When SrAl4O7 (C2/c) is measured, the optical gap is 5.11 eV (powder, doped with 15% Dy3+, combustion synthesis, UV absorption). Calculations on SrAl4O7 (#15) (-2.4% uniaxial strain along [100]) with HSE06@PBE yield a computed smallest direct gap of 5.607 eV. In the lab, LiNbO3 (R3c) shows a smallest direct gap of 3.9 eV (single crystal, 298 K, direct transition). With GW (G₀W₀@LDA), we obtain for LiNbO3 (R3m) a computed smallest direct gap of 5.452 eV. As measured, PtS (P42/mmc) has an optical gap of 0.8 eV (300 K, direct). With HSE06@PBE, we obtain for cooperite (PtS) a computed smallest direct gap of 1.669 eV. In experiments on unstrained CaSe (NaCl type, Fm-3m), the smallest direct gap is 4.9 eV (single crystal, 2 K, direct gap at X point). Calculations on CaSe (#225) (on the lattice of CaS) with HSE06@PBE yield a computed smallest direct gap of 3.961 eV. With DFT (PBEsol), we obtain for MgCdSSe (#160) (+2.25% uniaxial strain along [11-20], other dimensions held) a computed smallest direct gap of 1.474 eV. Calculations on Ge3ZrO8 (#65) with r2SCAN meta-GGA yield a computed smallest direct gap of 0.526 eV. Measurements on LaLuO3 (perovskite, Pnma) find an optical gap of 5.6 eV. Calculations on LaLuO3 (#140) with PBE0 yield a computed smallest direct gap of 5.091 eV. Calculations on GaB2Sb3 (#9) with PBEsol+D3(BJ) yield a computed smallest direct gap of 0.933 eV. Calculations on CdHgBr2I2 (#115) (+1% uniaxial strain along [110]) with B3LYP yield a computed smallest direct gap of 2.450 eV. Calculations on Sr2ZrTiO6 (P4mm) with r2SCAN meta-GGA yield a computed smallest direct gap of 2.813 eV. In experiments on unstrained CsCl (Pm-3m), the band gap is 8.2 eV. Calculations on α-CsCl (#221) (-0.75% biaxial strain in the (110) plane) with DFT (PBEsol) yield a computed smallest direct gap of 4.838 eV. Measurements on AlN (F-43m) find a smallest direct gap of 5.93 eV (film, spectroscopic ellipsometry). Calculations on AlN (P63/mmc) (+1.5% uniaxial strain along [11-20], other dimensions held) with GW (G₀W₀@PBE) yield a computed smallest direct gap of 6.521 eV.